Computed values

MACE-MPA-0 (machine-learned potential) run on TlAlPAs (space group Pmm2) (remark: without LO-TO splitting) finished: highest zone-center phonon = 367 cm-1
HSE06 run on NbMo₂CrN₂ (space group P4mm) (remark: doubtful) finished: computed band gap = 0.0 eV
r²SCAN run on InGaAl3Sb5 (space group R3m), +1.5% biaxial strain in the (0001) plane finished: energy relative to the unstrained cell = 4.824 meV/atom, mean in-plane stress, positive in tension = 1.654 GPa
r²SCAN run on RbBe₄As₃ (space group P4/mmm), on the lattice of CsBe4As3 finished: shear modulus (Hill average) = 29.21 GPa, Young's modulus (Hill average) = 70.39 GPa, elastic constant C11 = 129.0 GPa, elastic constant C12 = 2.72 GPa, elastic constant C13 = 11.75 GPa
r²SCAN run on ScPd₂Li (space group Fm3̄m), on the lattice of ScPd2Pb finished: reflectance at 589 nm = 46.38 %, refractive index at 589 nm = 2.155, extinction coefficient at 589 nm = 2.474, refractive index at 193 nm = 0.590, extinction coefficient at 193 nm = 1.731
PBEsol run on Ca₂Ni₃CuSiGe (space group P3m1) finished: density of states within about 0.2 eV of the Fermi level = 0.512 states/eV per atom, shear modulus (Hill average) = 43.88 GPa, Young's modulus (Hill average) = 111.5 GPa, elastic constant C11 = 216.6 GPa, elastic constant C12 = 74.65 GPa, elastic constant C13 = 24.07 GPa
r2SCANh run on Cd3HgS4 (space group Amm2) finished: computed smallest direct gap = 1.560 eV
HSE12s run on In5Ga3Se7S (space group P3m1), +2.4% biaxial strain in the (0001) plane finished: computed band gap = 1.0 eV
PBEsol run on ordered Cd₀.₅Hg₀.₅S₀.₅Se₀.₅ (space group Ima2), +3% biaxial strain in the (001) plane, other dimensions held finished: computed band gap = 0.0 eV
HSE06+D3 run on C₂H₈Cl₂N₄O₂Zn (space group P1̄) finished: computed smallest direct gap = 6.488 eV, hole mass (harmonic mean over directions) = 4.899 m_e
LDA run on ordered Si₀.₅Sn₀.₅ (space group Cm), -1.5% biaxial strain in the (001) plane finished: energy relative to the unstrained cell = 5.015 meV/atom, mean in-plane stress, positive in tension = -1.966 GPa
DD-RSH-CAM run on PbReF₆ (space group R3̄m) finished: largest spin moment on one atom = 1.873 μB
PBEsol run on RhPdNi₂Sn₂ (space group P4mm) finished: formation energy = -0.3 eV/atom
r²SCAN run on NiMoF₆ (space group R3̄), -1.2% uniaxial strain along [0001] finished: largest spin moment on one atom = 1.731 μB, energy relative to the unstrained cell = 0.379 meV/atom, uniaxial stress, positive in tension = -0.771 GPa
DSH run on CdAl₂O₄ (space group Imma), +3% biaxial strain in the (001) plane finished: computed band gap = 5.0 eV
LDA run on Hg₃Ga₃Se₄Te₂, two-dimensional crystal finished: density of states within about 0.2 eV of the Fermi level = 0.271 states/eV per atom
PBEsol run on TaNiGe (space group P4/nmm) finished: density of states within about 0.2 eV of the Fermi level = 0.782 states/eV per atom, energy relative to the Pnma structure = 65.14 meV/atom
r2SCAN+rVV10 run on FeAgO₄ (space group I4̄) finished: density of states within about 0.2 eV of the Fermi level = 0.351 states/eV per atom, spin polarisation near the Fermi level = 62.20 %, largest spin moment on one atom = 1.099 μB
PBEsol run on TiCu4 (space group I4/m) finished: computed band gap = 0.0 eV
r²SCAN run on Rh₄NiPtAl₆ (space group C2/m) finished: density = 8.648 g/cm³, mean distance to the nearest neighbour = 2.568 Å, lattice constant a = 8.546 Å, lattice constant b = 5.833 Å, lattice constant c = 6.919 Å, β of the conventional cell = 112.9 °
PBEsol run on N-Nb₂O₅, +1.5% biaxial strain in the (100) plane finished: volume = 14 Å³/atom [measured: unstrained Nb2O5 (C2/c): volume = 11.91 Å³/atom (diffraction)]
rev-vdW-DF2 run on PbHgS₂ (space group P2₁/m) finished: electron effective mass = 0.15 m_e
LDA run on CdHgZnTe₃ (space group P3m1) finished: hole mass (harmonic mean over directions) = 0.082 m_e, shear modulus (Hill average) = 17.24 GPa, Young's modulus (Hill average) = 46.89 GPa, elastic constant C11 = 82.01 GPa, elastic constant C12 = 43.04 GPa, elastic constant C13 = 39.95 GPa
SG4 run on TaV₃Pd₄ (space group P1̄) finished: density of states within about 0.4 eV of the Fermi level = 0.919 states/eV per atom